First-principles data

When HfTi5Te18 (space group P1) is calculated with HSE12s, the theoretical bandgap energy is 0.00 eV.
We ran PBEsol on a neutral vacant In site (site 6 of 6) in rhombohedral In6Al2P7Sb (space group R3m) (supercell size: 48 atoms, reference: pure elements) (remark: doubtful) and found that its E_form is 3.69 eV.
When the (100) facet of orthorhombic NaCuZrTe3 (sodium copper zirconium telluride) (space group Pnma) (thickness t = 14.7 Å) is calculated with r2SCAN+D3(BJ), the surface energy σ is 0.35 J/m^2.
We ran LDA on a sheet of SrO4Cl2 and found that its ionization potential is 4.98 eV.
When an Au-for-Zn substitution in trigonal MgHg2ZnTe4 (magnesium mercury zinc telluride) (space group P3m1) (1 out of 4) is calculated with HSE06, the theoretical widest band gap in the vicinity of the Fermi level is 0.711 eV and the theoretical energy of the lowest unoccupied state relative to the highest occupied state is 0.000 eV.
We ran r2SCAN+SOC on an Al-for-Sn substitution in orthorhombic Zr3SnN (zirconium tin nitride) (space group Cmcm) (1 out of 6) (remark: doubtful: it includes the strain energy of another functional's geometry) and found that its substitution energy E_sub is 0.17 eV.
When the (110) surface of monoclinic ZrO2 (space group P21/c) (10.9 Å film) is calculated with LDA (remark: doubtful: it includes the strain energy of another functional's geometry), the surface energy σ is 1.54 J/m^2. In experiments on ZrO2 (monoclinic, P21/c), the mean surface energy is 3.4 J/m² (surface enthalpy, anhydrous surface, averaged over facets, calorimetry on nanoparticles).
When a Cl-for-I substitution in triclinic NbSe2IBr (space group P-1) (1 out of 6) is calculated with HSE06+D3(BJ), the theoretical widest band gap in the vicinity of the Fermi level is 1.728 eV and the theoretical energy of the lowest unoccupied state relative to the highest occupied state is 1.728 eV.
We ran r2SCAN on a neutral vacant P site (next to 3 Al and 1 Ga) in rhombohedral Ga2Al2NP3 (space group R3m) (cell size N_atoms = 32) and found that its theoretical energy of the lowest unoccupied state relative to the highest occupied state is 0.000 eV.
When the (001) facet of orthorhombic Hf3CoGe2 (hafnium cobalt germanide) (space group Pnma) (thickness t = 5.1 Å) is calculated with PBEsol, the DOS near EF (about ±0.2 eV) is 0.841 states/eV per atom.
We ran SevenNet-0+D3(BJ) (machine-learned potential) on ZrHf2S6 (space group P-31m) and found that its C44 is 12.48 GPa and its Hill-averaged Poisson ratio is 0.269.
When the (100) surface of V5Au (space group Cmmm) (4.4 Å film) is calculated with MACE-MPA-0 (machine-learned potential), the surface energy σ is 2.08 J/m^2.
When orthorhombic CdHg4SeTe4(010) (space group Imm2) (thickness t = 9.1 Å) is calculated with HSE06, the CBM depth below vacuum is 4.15 eV.
We ran HSE06 on tetragonal AuCu2SiS4(100) (space group I-42m) (thickness t = 13.4 Å) (remark: doubtful: it includes the strain energy of another functional's geometry) and found that its surface energy σ is 0.42 J/m^2.
We ran mTASK on a 2D slab of monoclinic Mo2SSe2Te (space group Cm) (3-layer-thick film) (remark: doubtful) and found that its CBM depth below vacuum is 3.11 eV.
When an In-for-Ni substitution in CrB-type nickel monoboride (1 out of 12) is calculated with PBEsol+DMFT, the largest screened d-shell local moment in the paramagnetic phase is 0.055 μB and the largest equal-time local magnetic moment of any d shell is 1.059 μB.
We ran HSE06 on the (11-20) facet of hexagonal KZnP (potassium zinc phosphide) (space group P-6m2) (thickness t = 8.1 Å) and found that its CBM depth below vacuum is 2.01 eV.
When an Y-for-La substitution in orthorhombic La2Pd3AuAs4 (lanthanum palladium gold arsenide) (space group C222) (1 out of 6) is calculated with HSE06, the DOS near EF (about ±0.4 eV) is 0.287 states/eV per atom.
We ran LDA (VWN) on rhombohedral Y8SbAs3Te4 (space group R-3m) and found that its DOS near EF (about ±0.4 eV) is 0.386 states/eV per atom.
We ran LDA on Ba5V5O14 (space group P-3m1) and found that its DOS near EF (about ±0.4 eV) is 0.386 states/eV per atom, its spin polarisation of the electronic states near the Fermi level is 37.51 % and its largest on-site spin moment is 1.651 μB.
We ran PBEsol on hexagonal CaLaNi4Ge2 (calcium lanthanum nickel germanide) (space group P-6m2) and found that its softest optical mode frequency at q = 0 (negative if unstable) is 51.98 cm⁻¹.
When trigonal In4P2AsSb(11-20) (space group P3m1) (thickness t = 4.3 Å) is calculated with vdW-DF2, the ionization potential is 5.57 eV.
We ran PBEsol on C54 titanium disilicide and found that its theoretical bandgap energy is 0.00 eV. Experimentally, it has a band gap of 0 eV (a metal, no gap).
When Os4Sb4TeS3 (space group P1) is calculated with MS-PBEl (remark: doubtful: it includes the strain energy of another functional's geometry), the heat of formation is -0.10 eV/atom.